First-principles data

trigonal SnSSe (#156) / DFT (LDA) / computed widest gap near the Fermi level: 0.226 eV / computed gap between filled and empty levels: 0.226 eV; vs measured: SnSSe (alloy, P-3m1): band gap = 1.59 eV (nanostructure, diffuse reflectance)
B1 MgO / SCAN / computed widest gap near the Fermi level: 5.760 eV / computed gap between filled and empty levels: 5.760 eV; vs measured: band gap = 7.83 eV
Cu10Hg2Sb4S13 (I-42m), Ca substituting for Cu (site 1 of 3), 1 in 10 / DFT-PBEsol / computed widest gap near the Fermi level: 0.332 eV / computed gap between filled and empty levels: 0.000 eV
rhombohedral ZnSiO3 (#155), Ga incorporated on the Si sublattice (Ga_Si), sublattice concentration 1/8 / DFT-PBEsol / computed widest gap near the Fermi level: 3.070 eV / computed gap between filled and empty levels: 0.000 eV
RbNiCl3 (P63/mmc), neutral Rb vacancy, 30-atom cell / DFT-PBE / computed widest gap near the Fermi level: 0.961 eV / computed gap between filled and empty levels: 0.000 eV
trigonal Zn2SSe (#156), Cu incorporated on the Zn sublattice (Cu_Zn) (next to 3 S and 1 Se), (0001)-oriented, in-plane biaxial strain of +3%, 1 of 18 sites doped / PW91 / computed widest gap near the Fermi level: 1.148 eV / computed gap between filled and empty levels: 0.000 eV
trigonal AlGaAs2 (#156), Ge incorporated on the Al sublattice (Ge_Al), (0001)-oriented, in-plane biaxial strain of -0.8%, 1 of 9 sites doped / optB86b-vdW / computed widest gap near the Fermi level: 0.668 eV / computed gap between filled and empty levels: 0.000 eV
monoclinic Al2InN3 (#8) / DFT (LDA) / computed widest gap near the Fermi level: 2.066 eV / computed gap between filled and empty levels: 2.066 eV
monoclinic GeSi2N4 (#9) / HSEsol / computed widest gap near the Fermi level: 4.976 eV / computed gap between filled and empty levels: 4.976 eV
trigonal GaIn3Se2S2 (#156), Cd incorporated on the In sublattice (Cd_In) (next to 1 In and 3 S), sublattice concentration 1/12 / HSE03 / computed widest gap near the Fermi level: 0.862 eV / computed gap between filled and empty levels: 0.000 eV
monoclinic GeSiO4 (#14) / AM05 / computed widest gap near the Fermi level: 2.587 eV / computed gap between filled and empty levels: 2.587 eV
monoclinic CuRb3O2 (#14), neutral vacant O site (Va_O) (6-fold site), simulation box of 24 atoms / PBE+D3(BJ) / computed widest gap near the Fermi level: 1.063 eV / computed gap between filled and empty levels: 1.063 eV